Computed values

ScAu2 (space group P6/mmm, No. 191), at 3 GPa
functional: PBEsol
cell volume per atom: 18.0 Å³ per atom

ordered Si0.125Ge0.875 (space group Amm2, No. 38)
functional: HSE06
theoretical VBM–CBM gap: 0.53 eV

Ti2CoNiSi2 (space group Amm2, No. 38), +1.5% biaxial strain in the (010) plane
functional: PBEsol
unit cell dimension a: 7.429 Å
b lattice parameter: 10.27 Å
lattice parameter c: 6.085 Å
density: 5.782 g/cm3
average nearest-neighbor distance: 2.396 Å
minimum first-shell distance around Co: 2.301 Å

ordered Cd0.5Zn0.5C2N2S2 (space group I-4, No. 82)
functional: PBEsol
theoretical VBM–CBM gap: 3.55 eV

ordered Mg0.5Zn0.5Sn0.5Si0.5O3 (space group R3, No. 146)
functional: PBE
remark: doubtful
harmonic mean of the directional hole effective masses: 3.613 m_e

cubic perovskite BaNbO3, -1% biaxial strain in the (001) plane
functional: MACE-MPA-0 (machine-learned potential)
cell volume per atom: 14.1 Å³ per atom
lab value: unstrained BaNbO3 (Pm-3m): volume 13.18 Å³/atom (diffraction)

ordered In0.5Ga0.5Se (space group P3m1, No. 156)
functional: optB88-vdW
theoretical Eg^dir: 0.521 eV

Ru3AuAlB7 (space group Pm)
functional: PET-MAD-S 1.6 (machine-learned potential)
min. optical phonon freq. at Γ (imag. as negative): 54.17 cm⁻¹

CuPt-ordered In0.5Ga0.5Sb
functional: r²SCAN
E_form: -0.21 eV per atom

La2CoSnO6 (space group P4/mmm, No. 123), at 3 GPa
functional: PBEsol
theoretical VBM–CBM gap: 0.00 eV

Sr2HfSnO6 (space group P4/mmm, No. 123), at 4 GPa
functional: PBEsol
(V − V0)/V0: -2.252 %

Al2SnO5 (space group Pnma)
functional: HSE06
theoretical Eg^dir: 4.403 eV

VMoC2 (space group R-3m, No. 166)
functional: PET-OMat-S (machine-learned potential)
min. optical phonon freq. at Γ (imag. as negative): -61.35 cm⁻¹

Ba2ZrSnO6 (space group P4/mmm, No. 123), on the lattice of Ba2TiSnO6
functional: r²SCAN
theoretical Eg^dir: 4.108 eV
lab value: unstrained BaZr0.5Sn0.5O3 (alloy, Pm-3m): band gap 4.2 eV (UV-vis diffuse reflectance at room temperature)

HfPtS2Se2, two-dimensional structure, +0.8% biaxial strain in its plane
functional: PBEsol
average electron effective mass: 0.42 m_e

SnPtS4 (space group P3m1)
functional: LDA
cell volume per atom: 19.8 Å³ per atom

Ca4PdO6 (space group R-3c, No. 167)
functional: PBE
low-frequency dielectric constant: 18.9

cubic Laves phase HfZn2
functional: revPBE
theoretical VBM–CBM gap: 0.00 eV
lab value: band gap 0 eV (cubic Laves, MgCu2 type, a metal, no gap)

ordered In0.5Ga0.5P0.5As0.5 (space group R3m, No. 160), +1% biaxial strain in the (0001) plane, other dimensions held
functional: PBEsol
remark: doubtful: the gap is so narrow that the bands may be crossed or inverted
theoretical Eg^dir: 0.066 eV

antifluorite potassium telluride, +5.4% shear strain between [001] and [110]
functional: PBE
min. optical phonon freq. at Γ (imag. as negative): 92.30 cm⁻¹
average high-frequency dielectric constant: 3.483
long-wavelength index of refraction (isotropic average): 1.866

TaZrS4 (space group P2/m, No. 10)
functional: r2SCAN+rVV10
density of electronic states g(E) within roughly 0.2 eV on either side of the Fermi level: 0.336 states/eV per atom

Cd3Se2Te (space group P-3m1)
functional: PBEsol
elastic stiffness constant C33: 98.33 GPa
elastic stiffness constant C44: 33.15 GPa

CoAuSn8 (space group C222, No. 21)
functional: PBE
E_form: -0.02 eV per atom

6H-silicon carbide, -1.5% uniaxial strain along [0001]
functional: PBEsol
remark: doubtful: the k-points may have missed a band edge, or a crossing of bands
average electron effective mass: 0.43 m_e
lab value: unstrained SiC (6H, P63mc): electron mass 0.61 m_e